Calculated properties

r2SCAN run on Mg5SSeTe3 (R3m), -1.2% uniaxial strain along [1-100] finished: electron band mass = 0.24 m0
revTPSS run on tetragonal ordered Ba₀.₅Sr₀.₅CoO₃ (P4/mmm, #123), initial symmetry P4/mmm (remark: doubtful: it includes the strain energy of another functional's geometry) finished: E_form = -1.7 eV atom⁻¹
TASK run on ilmenite-type ZnSnO3 (R-3), -2% uniaxial strain along [0001] finished: electron band mass = 0.26 m0
r2SCAN run on tetragonal ordered In₀.₂₅Ga₀.₅Al₀.₂₅As (P4̄2m, #111) finished: Hill shear modulus = 40.25 GPa, Young's modulus (Voigt–Reuss–Hill average) = 101.0 GPa, elastic stiffness coefficient c11 = 104.3 GPa, elastic stiffness coefficient c12 = 50.08 GPa, elastic stiffness coefficient c13 = 50.42 GPa
SevenNet-l3i5 (machine-learned potential) run on VAu (P4/mmm), -1.5% uniaxial strain along [001] finished: E(ε) − E(0) = 0.670 meV/atom, longitudinal stress in uniaxial tension (+) or compression (−) = -0.859 GPa
PBEsol run on monoclinic In₅BP₄Sb₂ (Pm, #6) finished: E_form = 0.0 eV atom⁻¹
r2SCAN run on chalcopyrite ZnSnAs2 (I-42d), +0.8% uniaxial strain along [110] finished: E(ε) − E(0) = 0.447 meV/atom, longitudinal stress in uniaxial tension (+) or compression (−) = 0.740 GPa
LAK run on triclinic ordered AlSeBr₀.₂₅Cl₀.₂₅I₀.₅ (P1, #1) (remark: doubtful) finished: harmonic average of the effective mass of holes over crystal directions = 0.766 m0
r2SCAN run on fergusonite YNbO4 (C2/c) finished: E_form = -3.5 eV atom⁻¹
PBEsol run on rhombohedral Rh₄Ru (R3̄m, #166) finished: E_form = 0.0 eV atom⁻¹
PBEsol run on cubic nickel ditelluride (Pa3̄, #205) finished: polycrystalline longitudinal sound velocity = 4.226 km/s, vt (polycrystal) = 2.219 km/s, elastic Debye temperature θD = 268.0 K
PBEsol+D3(BJ) run on tetragonal AgCuIn (I4/mmm, #139) finished: D(E) averaged from about 0.2 eV below to about 0.2 eV above EF = 0.384 states/eV per atom
MACE-MPA-0 (machine-learned potential) run on tetragonal GdZn₂SiGe (I4mm, #107) finished: V/N = 18 Å3/atom
HSE06+D3(BJ) run on triclinic HfZr₂S₂Te₃Se (P1, #1) (remark: doubtful: it includes the strain energy of another functional's geometry) finished: E_rel (reference: Cm ordering, 44% unlike pairs) = -7.307 meV/atom
HSE06 run on orthorhombic ordered In₀.₈₇₅Ga₀.₁₂₅P₀.₂₅As₀.₇₅ (Pmm2, #25) finished: calculated minimum direct band gap = 0.687 eV
HSE06 run on rhombohedral Cd₄Hg₃S₆Se (R3m, #160) finished: calculated energy gap = 0.7 eV
r2SCAN run on tetragonal Pd₆NiAl (P4/mmm, #123) finished: calculated energy gap = 0.0 eV
PBEsol run on wurtz-kesterite Ag₂ZnSiS₄, [001] axis strained uniaxially by +1% finished: V/N = 20 Å3/atom
OFR2 run on TaFe3 (Fm-3m) finished: D(E) averaged from about 0.4 eV below to about 0.4 eV above EF = 0.553 states/eV per atom, spin polarization near the Fermi level = 11.05 %, max. atomic spin moment ms = 2.643 μB
PBEsol run on cubic IrRuZnGa (F4̄3m, #216), under biaxial strain of +2% in the (110) plane, other dimensions fixed finished: D(E) averaged from about 0.2 eV below to about 0.2 eV above EF = 0.979 states/eV per atom, average Fermi velocity = 4.188 10⁵ m/s, E(ε) − E(0) = 16.36 meV/atom, mean in-plane stress σ∥ (positive = tensile) = 9.562 GPa
MS0 run on rhombohedral Ge₂SiC (R3̄m, #166), P = 1 GPa finished: D(E) averaged from about 0.2 eV below to about 0.2 eV above EF = 0.158 states/eV per atom
r2SCAN run on ZnInGeAs3 (Cm), +1.5% biaxial strain in the (001) plane finished: a-axis length = 13.79 angstrom, b = 4.163 angstrom, c-axis length = 5.765 angstrom, mass density = 5.305 g/cm³, mean NN distance = 2.479 angstrom, distance from indium to the closest atom in its first coordination shell = 2.631 angstrom
PBEsol+DMFT run on hexagonal Fe₃Ge, -1.2% (0001) biaxial strain finished: largest persistent d-electron local moment in the paramagnet = 1.273 μB, maximum short-time (τ = 0) d-shell moment = 2.084 μB, quasiparticle mass enhancement 1/Z = 3.190
BEEF-vdW run on trigonal ZrHfSnSe₆ (P3m1, #156) finished: calculated minimum direct band gap = 1.074 eV
TM run on monoclinic In₂TiSe₃ (P2₁/m, #11) (remark: doubtful: it includes the strain energy of another functional's geometry) finished: E_form = -0.7 eV atom⁻¹
LDA run on tetragonal CaFe₂B₂ (I4/mmm, #139) finished: E_form = -0.3 eV atom⁻¹
rVV10 run on tetragonal Ni₅GaSe₂ (I4/mmm, #139), -2% (001) biaxial strain finished: D(E) averaged from about 0.2 eV below to about 0.2 eV above EF = 0.530 states/eV per atom, E(ε) − E(0) = 6.417 meV/atom, mean in-plane stress σ∥ (positive = tensile) = -3.683 GPa
DD-r2SCANH run on AlGaO3 (C2/c) finished: calculated energy gap = 6.3 eV [experiment: AlGaO3 (alloy, R-3c): band gap 6.45 eV (film, XPS energy-loss onset)]
r2SCANh run on monoclinic HfMnO₄ (P2₁/c, #14) finished: calculated energy gap = 2.1 eV
MS0 run on tetragonal Hf₃FeIr₂ (P4/mmm, #123) (remark: doubtful: it includes the strain energy of another functional's geometry) finished: E_form = -0.8 eV atom⁻¹
r2SCAN run on rhombohedral MgCo₂BiO₆ (R3, #146), -2% (0001) biaxial strain finished: calculated energy gap = 0.0 eV
PET-OMat-S (machine-learned potential) run on tetragonal Co₄LiGaGe₂ (P4/mmm, #123) finished: V/N = 12 Å3/atom